Calculated properties

When c-boron nitride is calculated with r2SCAN+D3(BJ)-ATM (remark: without LO-TO splitting), the top optical phonon is 1049 cm-1. In experiments on it, the highest zone-centre phonon is 1056 cm⁻¹ (zinc blende (cubic), Raman scattering).

When MgSnN2 (space group R3m) is calculated with revPBE+D3(BJ) (remark: without LO-TO splitting), the top optical phonon is 654 cm-1.

We ran SevenNet-0 (machine-learned potential) on monoclinic InSc3O6 (indium scandium oxide) (space group Cm) (remark: without LO-TO splitting) and found that its top optical phonon is 635 cm-1.

When zinc-blende ZnS (space group F-43m) (at 1.5 GPa) is calculated with GGA-PBEsol (remark: without LO-TO splitting), the top optical phonon is 289 cm-1. In the lab, ZnS (F-43m) at ambient pressure shows a highest zone-centre phonon of 277.5 cm⁻¹ (16 K, Raman scattering).